## H3CdSI3 in P1, sheet, 1 layer
HSE06+D3 results
remark: doubtful
ionization potential: 6.50 eV

## Hf₃ZrTiSe₁₀ in Cm, free-standing 2D crystal, 1-layer slab
rVV10 results
ionization potential: 5.58 eV

## RbKAu₂ in Amm2, (110) facet, 10.0 Å thick
DFT-LDA results
ionization potential: 3.47 eV

## SrTiF₆ (strontium fluorotitanate) in Fm3̄m, (001) facet, 12.8 Å thick
r2SCAN meta-GGA results
ionization potential: 9.38 eV

## SrAg2Te2 in I4/mmm, (100) surface, 8.4 Å film
DFT (PBEsol) results
ionization potential: 3.88 eV

## InAlSe₂ in C2/c, (100) facet, 12.0 Å thick
r2SCAN meta-GGA results
ionization potential: 5.35 eV

## HgBiAs in R3m, (112̄0) facet, 10.0 Å thick
HSE12s+SOC results
remark: doubtful: this k-mesh is coarse for a metal
ionization potential: 4.34 eV

## K2PbSSe in P21/m, (010) surface, 8.6 Å film
MVS results
ionization potential: 3.87 eV

## Y₂CrMnO₆ in P2₁/c, (010) facet, 5.6 Å thick
HSE06 hybrid DFT results
remark: not the ground state
ionization potential: 5.72 eV

## MnNiF6 in R-3, (11-20) surface, 12.4 Å film
HSE06 hybrid DFT results
ionization potential: 9.11 eV

## tungstenite (tungsten(IV) sulfide) in P6₃/mmc, free-standing 2D crystal, 1-layer slab
r2SCAN+D3(BJ) results
ionization potential: 5.89 eV
experiment: WS2 (R3m): ionisation energy = 5.74 eV (film, 1 layer)

## CuBSe2 in Pna21, (010) surface, 11.0 Å film
r2SCAN meta-GGA results
ionization potential: 5.13 eV